DFT results

In the lab, K3ScV2O8 (P-3m1) shows a = 5.764, c = 7.475 Å (single crystal, 293 K, single-crystal X-ray diffraction). When glaserite-type K₃ScV₂O₈ is calculated with HSE06 hybrid DFT, the lattice parameter along the a axis is 5.765 angstrom, the c lattice constant is 7.493 angstrom, the theoretical density is 3.019 g/cc and the mean NN distance is 1.943 angstrom.
We ran r2SCAN meta-GGA on Al₅As₃Se₃ (Pmm2) and found that its lattice parameter along the a axis is 3.952 angstrom, its b is 11.84 angstrom, its c lattice constant is 5.661 angstrom, its theoretical density is 3.738 g/cc and its mean NN distance is 2.402 angstrom.